## AuNi2Zr2 (P4/mbm)
r2SCAN results
remark: metallic, and in good metals electrons carry most of the heat
bulk over shear modulus: 2.43
longitudinal sound speed: 4.96 km/s
transverse sound speed: 2.56 km/s
mean sound speed: 2.87 km/s
Debye temperature: 337 K
minimum lattice thermal conductivity: 0.87 W/(m K)

## AgPtHf (P4/nmm)
r2SCAN results
remark: metallic, and in good metals electrons carry most of the heat
bulk over shear modulus: 2.39
longitudinal sound speed: 4.00 km/s
transverse sound speed: 2.08 km/s
mean sound speed: 2.32 km/s
Debye temperature: 264 K
minimum lattice thermal conductivity: 0.66 W/(m K)

## Ir5Y2B2 (R-3m)
r2SCAN results
remark: metallic, and in good metals electrons carry most of the heat
bulk over shear modulus: 2.24
longitudinal sound speed: 5.07 km/s
transverse sound speed: 2.68 km/s
mean sound speed: 3.00 km/s
Debye temperature: 362 K
minimum lattice thermal conductivity: 0.96 W/(m K)

## Cu4Pt2Sr3 (C2/m)
r2SCAN results
remark: metallic, and in good metals electrons carry most of the heat
bulk over shear modulus: 2.26
longitudinal sound speed: 3.69 km/s
transverse sound speed: 1.95 km/s
mean sound speed: 2.18 km/s
Debye temperature: 231 K
minimum lattice thermal conductivity: 0.53 W/(m K)

## Mg5In (Cmmm)
r2SCAN results
remark: metallic, and in good metals electrons carry most of the heat
bulk over shear modulus: 1.90
longitudinal sound speed: 4.99 km/s
transverse sound speed: 2.77 km/s
mean sound speed: 3.09 km/s
Debye temperature: 326 K
minimum lattice thermal conductivity: 0.74 W/(m K)

## BiAuPd6 (Fm-3m)
r2SCAN results
remark: metallic, and in good metals electrons carry most of the heat
bulk over shear modulus: 4.64
longitudinal sound speed: 3.94 km/s
transverse sound speed: 1.61 km/s
mean sound speed: 1.83 km/s
Debye temperature: 215 K
minimum lattice thermal conductivity: 0.62 W/(m K)

## Ru4TiHf5 (P4/mmm)
r2SCAN results
remark: metallic, and in good metals electrons carry most of the heat
bulk over shear modulus: 1.88
longitudinal sound speed: 4.79 km/s
transverse sound speed: 2.67 km/s
mean sound speed: 2.97 km/s
Debye temperature: 341 K
minimum lattice thermal conductivity: 0.84 W/(m K)

## Y5BiSe5 (C2/m)
r2SCAN+rVV10 results
remark: metallic, and in good metals electrons carry most of the heat
bulk over shear modulus: 1.62
longitudinal sound speed: 4.46 km/s
transverse sound speed: 2.60 km/s
mean sound speed: 2.88 km/s
Debye temperature: 286 K
minimum lattice thermal conductivity: 0.60 W/(m K)

## MnLa2Si2 (C2/m)
r2SCAN results
remark: metallic, and in good metals electrons carry most of the heat
bulk over shear modulus: 1.46
longitudinal sound speed: 4.79 km/s
transverse sound speed: 2.86 km/s
mean sound speed: 3.17 km/s
Debye temperature: 328 K
minimum lattice thermal conductivity: 0.71 W/(m K)

## ZnAg2Sc (Fm-3m)
r2SCAN results
remark: metallic, and in good metals electrons carry most of the heat
bulk over shear modulus: 4.34
longitudinal sound speed: 4.06 km/s
transverse sound speed: 1.71 km/s
mean sound speed: 1.93 km/s
Debye temperature: 222 K
minimum lattice thermal conductivity: 0.62 W/(m K)

## BiLa3O6 (R-3)
r2SCAN results
bulk over shear modulus: 2.94
longitudinal sound speed: 5.13 km/s
transverse sound speed: 2.48 km/s
mean sound speed: 2.79 km/s
Debye temperature: 316 K
minimum lattice thermal conductivity: 0.81 W/(m K)

## ZrPbO4 (I41md)
r2SCAN results
bulk over shear modulus: 2.47
longitudinal sound speed: 6.07 km/s
transverse sound speed: 3.11 km/s
mean sound speed: 3.49 km/s
Debye temperature: 437 K
minimum lattice thermal conductivity: 1.2 W/(m K)

## Pt3CoFe2 (Cmmm)
r2SCAN results
remark: metallic, and in good metals electrons carry most of the heat
bulk over shear modulus: 2.48
longitudinal sound speed: 4.70 km/s
transverse sound speed: 2.41 km/s
mean sound speed: 2.70 km/s
Debye temperature: 336 K
minimum lattice thermal conductivity: 0.92 W/(m K)

## TlBaVO4 (Pnma)
r2SCAN results
bulk over shear modulus: 2.95
longitudinal sound speed: 3.53 km/s
transverse sound speed: 1.71 km/s
mean sound speed: 1.92 km/s
Debye temperature: 220 K
minimum lattice thermal conductivity: 0.57 W/(m K)

## Ca3TeO6 (R-3)
r2SCAN results
bulk over shear modulus: 2.18
longitudinal sound speed: 6.66 km/s
transverse sound speed: 3.55 km/s
mean sound speed: 3.97 km/s
Debye temperature: 489 K
minimum lattice thermal conductivity: 1.3 W/(m K)

## PtIr2Rh5 (I4/mmm)
r2SCAN results
remark: metallic, and in good metals electrons carry most of the heat
bulk over shear modulus: 1.77
longitudinal sound speed: 5.72 km/s
transverse sound speed: 3.24 km/s
mean sound speed: 3.61 km/s
Debye temperature: 445 K
minimum lattice thermal conductivity: 1.2 W/(m K)

## TaHf5Si4 (P4/m)
r2SCAN results
remark: metallic, and in good metals electrons carry most of the heat
bulk over shear modulus: 1.44
longitudinal sound speed: 5.26 km/s
transverse sound speed: 3.16 km/s
mean sound speed: 3.50 km/s
Debye temperature: 401 K
minimum lattice thermal conductivity: 0.96 W/(m K)

## Pt2Co (Cmcm)
r2SCAN results
remark: metallic, and in good metals electrons carry most of the heat
bulk over shear modulus: 2.60
longitudinal sound speed: 4.46 km/s
transverse sound speed: 2.25 km/s
mean sound speed: 2.52 km/s
Debye temperature: 310 K
minimum lattice thermal conductivity: 0.85 W/(m K)

## GaInZnTe4 (I-4)
r2SCAN+rVV10 results
bulk over shear modulus: 1.76
longitudinal sound speed: 3.28 km/s
transverse sound speed: 1.87 km/s
mean sound speed: 2.07 km/s
Debye temperature: 195 K
minimum lattice thermal conductivity: 0.39 W/(m K)

## Pt4RuNb5 (P4/mmm)
r2SCAN results
remark: metallic, and in good metals electrons carry most of the heat
bulk over shear modulus: 2.44
longitudinal sound speed: 5.22 km/s
transverse sound speed: 2.68 km/s
mean sound speed: 3.01 km/s
Debye temperature: 355 K
minimum lattice thermal conductivity: 0.92 W/(m K)

## Sc2ZrSnB (P4/mmm)
r2SCAN results
remark: metallic, and in good metals electrons carry most of the heat
bulk over shear modulus: 1.25
longitudinal sound speed: 6.32 km/s
transverse sound speed: 3.93 km/s
mean sound speed: 4.33 km/s
Debye temperature: 475 K
minimum lattice thermal conductivity: 1.1 W/(m K)

## V2Ru3Ir3 (Pm)
r2SCAN results
remark: metallic, and in good metals electrons carry most of the heat
bulk over shear modulus: 1.83
longitudinal sound speed: 6.08 km/s
transverse sound speed: 3.42 km/s
mean sound speed: 3.80 km/s
Debye temperature: 474 K
minimum lattice thermal conductivity: 1.3 W/(m K)

## La6P2Se3S (C2/m)
r2SCAN+rVV10 results
remark: metallic, and in good metals electrons carry most of the heat
bulk over shear modulus: 1.82
longitudinal sound speed: 4.80 km/s
transverse sound speed: 2.70 km/s
mean sound speed: 3.01 km/s
Debye temperature: 297 K
minimum lattice thermal conductivity: 0.62 W/(m K)

## ZnVF6 (P-1)
r2SCAN+U results
bulk over shear modulus: 1.04
longitudinal sound speed: 4.00 km/s
transverse sound speed: 2.60 km/s
mean sound speed: 2.85 km/s
Debye temperature: 368 K
minimum lattice thermal conductivity: 0.96 W/(m K)

## AgSrAs (P63/mmc)
r2SCAN results
bulk over shear modulus: 1.58
longitudinal sound speed: 4.12 km/s
transverse sound speed: 2.42 km/s
mean sound speed: 2.68 km/s
Debye temperature: 273 K
minimum lattice thermal conductivity: 0.58 W/(m K)
expt.: Debye temperature = 220 K (single crystal, calorimetric, low-temperature Cp/T fit with T^3 and T^5 terms)

## Ga4FeMgO8 (Cm)
r2SCAN+U results
bulk over shear modulus: 3.42
longitudinal sound speed: 6.88 km/s
transverse sound speed: 3.15 km/s
mean sound speed: 3.55 km/s
Debye temperature: 484 K
minimum lattice thermal conductivity: 1.5 W/(m K)

## Co2Sc2Ge (C2/c)
r2SCAN results
remark: metallic, and in good metals electrons carry most of the heat
bulk over shear modulus: 2.29
longitudinal sound speed: 5.54 km/s
transverse sound speed: 2.91 km/s
mean sound speed: 3.26 km/s
Debye temperature: 387 K
minimum lattice thermal conductivity: 1.0 W/(m K)

## Ga2IrNi (P4/mmm)
r2SCAN results
remark: metallic, and in good metals electrons carry most of the heat
bulk over shear modulus: 3.35
longitudinal sound speed: 4.78 km/s
transverse sound speed: 2.21 km/s
mean sound speed: 2.49 km/s
Debye temperature: 316 K
minimum lattice thermal conductivity: 0.93 W/(m K)

## MgPt3Zn2 (P4/mmm)
r2SCAN results
remark: metallic, and in good metals electrons carry most of the heat
bulk over shear modulus: 2.45
longitudinal sound speed: 4.37 km/s
transverse sound speed: 2.25 km/s
mean sound speed: 2.52 km/s
Debye temperature: 307 K
minimum lattice thermal conductivity: 0.83 W/(m K)

## In4ScY2La (R-3m)
r2SCAN results
remark: metallic, and in good metals electrons carry most of the heat
bulk over shear modulus: 2.91
longitudinal sound speed: 3.69 km/s
transverse sound speed: 1.79 km/s
mean sound speed: 2.01 km/s
Debye temperature: 200 K
minimum lattice thermal conductivity: 0.45 W/(m K)

## BaCa2YPd (P4/mmm)
r2SCAN results
remark: metallic, and in good metals electrons carry most of the heat
bulk over shear modulus: 1.93
longitudinal sound speed: 3.70 km/s
transverse sound speed: 2.05 km/s
mean sound speed: 2.28 km/s
Debye temperature: 203 K
minimum lattice thermal conductivity: 0.39 W/(m K)

## HgCs2O2 (I4/mmm)
r2SCAN+rVV10 results
bulk over shear modulus: 2.86
longitudinal sound speed: 2.63 km/s
transverse sound speed: 1.28 km/s
mean sound speed: 1.44 km/s
Debye temperature: 143 K
minimum lattice thermal conductivity: 0.32 W/(m K)